Measurements on CdAl2O4 (Fd-3m) find a formation enthalpy of -1917 kJ/mol (298 K, Kubaschewski's thermochemical tables). According to PBE, spinel CdAl2O4 has an enthalpy of formation of -2.44 eV atom⁻¹.
At the PBEsol level, Na2CdCl4 (#55) shows an enthalpy of formation of -1.53 eV atom⁻¹.
At the PBE level, neutral As on the Ga site (As(Ga)) (next to 3 As and 1 Sb) in Ga3AlAs2Sb2 (#160) (32-atom simulation cell) shows a total spin magnetic moment of the cell of 0.073 μ_B and a maximum site-projected spin moment of 0.008 μ_B.
At the r2SCAN level, a (001)-oriented surface of rock-salt ZrN (#225) (4.6 Å thick layer) shows a mean nearest-neighbour distance of 2.231 angstrom, a film thickness (nucleus to nucleus) of 2.325 angstrom and a minimum interatomic distance of 2.231 angstrom.
According to PBEsol, the (001) surface of BaLa2HfO6 (P21/c) (4.4 Å film) has an ionization energy of 3.21 eV.
According to PBEsol, an Au substitutional on Pt (Au(Pt)) in CoPtSi2 (#26) (with 12.5% gold) has an electronic density of states near the Fermi level (within about 0.4 eV) of 0.256 states/eV per atom.
When SiC (4H, P63mc) is measured, the electron affinity is 3.1 eV. At the PBEsol level, a (010)-oriented surface of SiC (#8) (4.3 Å thick layer) shows a CBM depth below vacuum of 4.76 eV.
According to PBE, the (001) surface of WAl12 (Im-3) (3.8 Å film) has a surface formation energy of 1.23 J m⁻².